Simulation summary

[RPBE] Mn2InN [P63/mmc], compare: mixture: volume in RPBE = 13.79 Å³ per atom, formation energy in RPBE = -0.056 eV per atom, largest moment on an atom in RPBE = 2.73 μB
[r²SCAN] Mn3Bi3O11 [Pn-3, no. 201]: volume = 11.1 Å³/atom
[HSE] Rb2SiO3 [Cmcm, no. 63]: formation energy = -2.32 eV/atom; vs lab value: Rb2SiO3 (phase not stated): formation enthalpy = -366.38 kcal/mol (298 K)
[HSE] V2ZnO6 [C2/m, no. 12]: calculated least direct gap = 4.15 eV, density = 3.75 g/cm³, energy above competing phases = 18 meV/atom; vs lab value: smallest direct gap = 2.6 eV (powder, diffuse reflectance); V2ZnO6 (C2): density = 4350 kg/m³
[r2SCAN+U] SnCrAsO6 [P42nm, no. 102]: density = 6.10 g/cm³, energy above competing phases = 28 meV/atom
[r2SCANh] YbSr6Ba2S9 [P-31m, no. 162]: formation energy = -2.46 eV/atom
[r2SCAN+rVV10] Er3CoI3 [P21/m], (101) surface, no spin: work function = 3.40 eV
[r²SCAN] ScAgBaTe3 [Cmcm, no. 63]: formation energy = -1.34 eV/atom